First-principles data

Q: What does DFT (PBEsol) give for Zn3Al (C2/m) (-1% biaxial strain in the (010) plane)?
A: The calculated band gap is 0.00 eV.

Task: estimate the vdW-DF-C09 result for Al₃PSb₂ (I4̄m2) (biaxial ε_∥ = -0.5%, (110) plane).
Answer: volume 26.3 Å³/atom

Task: estimate the DFT (PBEsol) result for ordered Sc₀.₇₅Al₀.₂₅N (Pm3̄m).
Answer: volume 10.6 Å³/atom

Task: estimate the WC result for Zn₂CdTe₃ (P3m1) (at 1.5 GPa).
Answer: volume 28.9 Å³/atom

Q: What does PET-OMAD-S (machine-learned potential) give for In₄NAs₂Sb (R3m)?
A: The volume is 26.2 Å³/atom.

Task: estimate the DFT (PBEsol) result for Cd₅Mg₂Te₇ (Imm2).
Answer: elastic Debye temperature 164.3 K

Task: estimate the PET-OMAD-S (machine-learned potential) result for Mo₂BP (P6₃/mmc).
Answer: shear modulus (Hill average) 91.40 GPa, Young's modulus (Hill average) 241.6 GPa, elastic constant C11 292.7 GPa, elastic constant C12 149.7 GPa, elastic constant C13 214.9 GPa and elastic constant C33 329.9 GPa

Q: What does DFT-LDA give for GaIn₂Zr (I4/mmm)?
A: The formation energy is -0.41 eV/atom.

Task: estimate the HSE06 hybrid DFT result for TaMgN₂ (I4₁/amd).
Answer: volume 10.1 Å³/atom

Task: estimate the PET-OMat-S (machine-learned potential) result for InCu₂TlCl₆ (R3̄) (at 2 GPa) (remark: without LO-TO splitting).
Answer: highest zone-center phonon 286 cm-1

Q: What does r2SCAN meta-GGA give for AlLiCs₂Cl₆ (Fm3̄m) (lattice fixed to that of Cs₂LiScCl₆)?
A: The calculated smallest direct gap is 4.660 eV.

Task: estimate the r2SCAN meta-GGA result for Al₃NAs₂ (I4̄m2).
Answer: calculated band gap 0.67 eV

Task: estimate the PET-OMat-S (machine-learned potential) result for Ca₂OS (R3̄m).
Answer: bulk modulus 72 GPa

Q: What does HSE06 hybrid DFT give for Au₂RbCsTe₂Se₄ (C2) (+0.5% strain applied along the [100] axis)?
A: The calculated smallest direct gap is 2.014 eV.

Q: What does PET-OMAD-S (machine-learned potential) give for Ir₂Zr₂Ca (I4/mmm) (biaxial ε_∥ = -1.5%, (001) plane)?
A: The energy relative to the unstrained cell is 5.860 meV/atom and the mean in-plane stress, positive in tension is -2.485 GPa.

Q: What does sX-LDA give for BaS (R3m)?
A: The calculated smallest direct gap is 2.988 eV.
Measurements on BaS (NaCl structure, Fm-3m) find a smallest direct gap of 3.94 eV (2 K, at X).

Q: What does DFT (PBEsol) give for BaSrZn2Si2 (P-3m1) (remark: without LO-TO splitting)?
A: The highest zone-center phonon is 280 cm-1.

Q: What does HSE06 hybrid DFT give for ordered Mg₀.₇₅Zn₀.₂₅S (P4̄3m)?
A: The calculated band gap is 4.10 eV.

Task: estimate the rSCAN result for Pt2Al (I4/mmm).
Answer: resistivity times mean free path, ρλ (in the basal plane) 9.228 10⁻¹⁶ Ω m² and resistivity times mean free path, ρλ (along c) 8.280 10⁻¹⁶ Ω m²

Task: estimate the mBEEF result for ZnO (F4̄3m) (+2.4% strain applied along the [001] axis).
Answer: calculated smallest direct gap 1.278 eV
In the lab, unstrained ZnO (zinc blende, F-43m) shows a band gap of 3.27 eV.

Task: estimate the r2SCAN+D4 result for Al₂Cu₂SeS₃ (C2) (remark: doubtful: it includes the strain energy of another functional's geometry).
Answer: formation energy -0.94 eV/atom

Task: estimate the MS-PBEl result for ZnGeAs₂ (R3m).
Answer: volume 23.2 Å³/atom
Experimentally, ZnGeAs2 (I-42d) has a volume of 22.40 Å³/atom (diffraction).

Task: estimate the LDA (VWN) result for BiAgTe₂ (R3̄m).
Answer: calculated band gap 0.00 eV
In the lab, BiAgTe2 (rocksalt (B1), Fm-3m) shows a band gap of 0.3 eV.

Task: estimate the r2SCAN meta-GGA result for monoclinic BaBiO3 (C2/m).
Answer: shortest distance from O to its first shell of neighbours 2.127 Å and longest distance from O to its first shell of neighbours 2.303 Å

Task: estimate the DFT (PBEsol) result for NiLaCa₂Ba (P4/mmm).
Answer: elastic constant C33 62.17 GPa, elastic constant C44 18.18 GPa, Drude plasma energy (mean over directions) 2.399 eV, Drude plasma energy (in the basal plane) 2.217 eV, Drude plasma energy (along c) 2.728 eV and resistivity times mean free path, ρλ (mean over directions) 27.86 10⁻¹⁶ Ω m²

Task: estimate the r2SCAN meta-GGA result for Sn₃AuSr (I4mm).
Answer: density of states within about 0.2 eV of the Fermi level 0.259 states/eV per atom, Drude plasma energy (mean over directions) 4.664 eV, Drude plasma energy (in the basal plane) 5.521 eV, resistivity times mean free path, ρλ (mean over directions) 24.24 10⁻¹⁶ Ω m², resistivity times mean free path, ρλ (in the basal plane) 17.84 10⁻¹⁶ Ω m² and resistivity times mean free path, ρλ (along c) 85.76 10⁻¹⁶ Ω m²

Task: estimate the HSE06 hybrid DFT result for AlGa₂TlAs₄ (I4̄2m).
Answer: elastic Debye temperature 300.9 K

Task: estimate the PET-OMAD-S (machine-learned potential) result for In6PAs5 (C222).
Answer: shear modulus (Hill average) 26.37 GPa, Young's modulus (Hill average) 68.29 GPa, Poisson's ratio (Hill average) 0.295, Vickers hardness (empirical estimate) 3.982 GPa, longitudinal speed of sound in a polycrystal 4.075 km/s and transverse speed of sound in a polycrystal 2.199 km/s

Q: What does MACE-MPA-0 (machine-learned potential) give for CuScTe₂ (P4̄2₁m)?
A: The formation energy is -0.77 eV/atom.

Task: estimate the HSE06 hybrid DFT result for Cu₂YSi₂ (I4/mmm).
Answer: calculated band gap 0.00 eV

Q: What does DFT (PBEsol) give for CuSr₂Ge (Amm2)?
A: The density of states within about 0.2 eV of the Fermi level is 0.584 states/eV per atom, the mean Fermi velocity is 3.465 10⁵ m/s, the shear modulus (Hill average) is 19.30 GPa, the Young's modulus (Hill average) is 49.19 GPa, the Drude plasma energy (mean over directions) is 2.973 eV and the resistivity times mean free path, ρλ (mean over directions) is 22.85 10⁻¹⁶ Ω m².

Q: What does MACE-MPA-0 (machine-learned potential) give for ZnTi₄ (I4/mmm)?
A: The elastic constant C44 is 76.04 GPa, the Poisson's ratio (Hill average) is 0.338, the longitudinal speed of sound in a polycrystal is 5.816 km/s, the transverse speed of sound in a polycrystal is 2.881 km/s and the elastic Debye temperature is 377.0 K.